Calculated properties

Q: What does LDA give for RhRu2(10-11) surface (P-3m1, #164) (thickness t = 11.0 Å)?
A: The workfunction is 4.73 eV.

Q: What does vdW-DF-cx give for Hf3SnSi2Ge2O16 (Pmm2) (remark: doubtful: it includes the strain energy of another functional's geometry)?
A: The ΔEf is -2.68 eV per atom.

Q: What does PET-OMat-S+D3(BJ) (machine-learned potential) give for a Zn dopant on an In site in ordered In0.25Ga0.75As (Amm2, #38) (sublattice concentration 1/4)?
A: The ΔE_sub is 0.03 eV.

Q: What does WC give for a Ni dopant on a Fe site (14-fold site) in CFe8N (Fm-3m, #225) (12.5% Ni-doped)?
A: The electronic density of states near the Fermi level (within about 0.4 eV) is 0.886 states/eV per atom, the spin polarization around the Fermi energy is -30.67 %, the total spin moment per cell is 17.05 Bohr magnetons and the maximum spin magnetic moment on a single atom is 2.765 Bohr magnetons.

Q: What does PBE+D3(BJ) give for ordered PtS0.75Se1.25 (P3m1, #156)?
A: The electronic density of states near the Fermi level (within about 0.4 eV) is 0.217 states/eV per atom.

Task: estimate the GGA-PBEsol result for ordered Sn0.5Ge0.5O2(010) surface (Cmmm, #65) (thickness t = 9.8 Å).
Answer: surface formation energy 1.20 J/m2

Q: What does LDA give for Zr3RuW2Si3 (Amm2) (remark: doubtful: it includes the strain energy of another functional's geometry)?
A: The ΔEf is -0.72 eV per atom.

In experiments on GeSe (Pnma), the band gap is 1.26 eV (nanostructure, 4 layers, diffuse reflectance).
Task: estimate the HSE06@PBE result for a 2D sheet of α-germanium(II) selenide (Pnma, #62) (N = 2 layers).
Answer: computed electronic band gap 1.57 eV